Simulation summary

PBEsol predicts that B2 CoFe [Pm-3m, no. 221] has a total magnetic moment per atom of 2.2 μ_B/atom. As measured, it has a saturation moment per atom of 2.4 μB (nearly complete atomic order).
PBEsol gives Ba2TiRuO6 [P4/mmm] (-1% biaxial strain in the (001) plane) an a of 3.923 Å, a unit-cell parameter c of 8.045 Å, a ρ$_{calc}$ of 6.967 g/cm^3, a mean nearest-neighbor separation of 2.129 Å, a shortest Ru nearest-neighbour distance of 1.962 Å and a longest Ru–X distance (X = first-shell neighbor) of 2.038 Å.
GFN1-xTB (tight binding) gives rock salt AgBr [Fm-3m, no. 225] ((111) biaxial strain, ε = +0.5%) a min. optical phonon freq. at Γ (imag. as negative) of 61.85 cm-1.
PBE+D4 gives GaB$_7$N$_6$P$_2$ [Cm, no. 8] (external pressure of 1.5 GPa) a hole conductivity effective mass (directional harmonic mean) of 0.420 m_0.
PET-OMAD-S (machine-learned potential) predicts that In$_4$AlPAs$_4$ [Cm, no. 8] has a formation energy of -0.2 eV atom⁻¹.
SevenNet-0 (machine-learned potential) predicts that InGaAlN$_3$ [P3m1, no. 156] has a K$_0$ of 163 GPa.
r2SCAN gives a freestanding sheet of SnSSe an a of 3.754 Å, a mean nearest-neighbor separation of 2.632 Å and a vertical distance between the top and bottom atoms of 3.036 Å.
GW (G0W0@PBE) gives zinc blende AlP [F-43m, no. 216] a theoretical smallest direct gap of 4.215 eV. When it is measured, the smallest direct gap is 3.62 eV (experimental value from Madelung's handbook).